DFT (PBEsol) predicts that the (11-20) surface of BaNiF6 [R-3m] (7.3 Å film) has a calculated Eg^dir of 1.492 eV.
hybrid DFT (HSE06) predicts that the (100) surface plane of Ag2 O4 Si1 Zn1 [I-4] (4.9 Å slab) has a calculated Eg^dir of 3.435 eV.
HISS predicts that the (100) surface plane of Ba1 F4 H2 O2 Te1 [Pmn2_1] (8.2 Å slab) has a calculated Eg^dir of 7.105 eV. When bulk Ba1 F4 H2 O2 Te1 (Pmn21) is measured, the optical gap is 5.9 eV.
r2SCAN+D3(BJ) gives the (11-20) surface plane of Be1 Mg1 Te3 Zn1 [P3m1] (8.5 Å slab) a calculated Eg^dir of 2.833 eV.
HISS gives the (11-20) surface plane of K1 O2 Tl1 [R-3m] (8.6 Å slab) a calculated Eg^dir of 3.285 eV.
SCAN+rVV10 predicts that an isolated sheet of Br1 O1 Sc1 [Pmmn] (2-layer slab) has a calculated Eg^dir of 3.922 eV.
HSE06+D3 predicts that a sheet of Li2PtBr6 [P-31m] (1 layer) has a calculated Eg^dir of 3.219 eV.
HISS gives an isolated sheet of Br2 S2 Zr1 [C2/m] (2-layer slab) a calculated Eg^dir of 2.893 eV.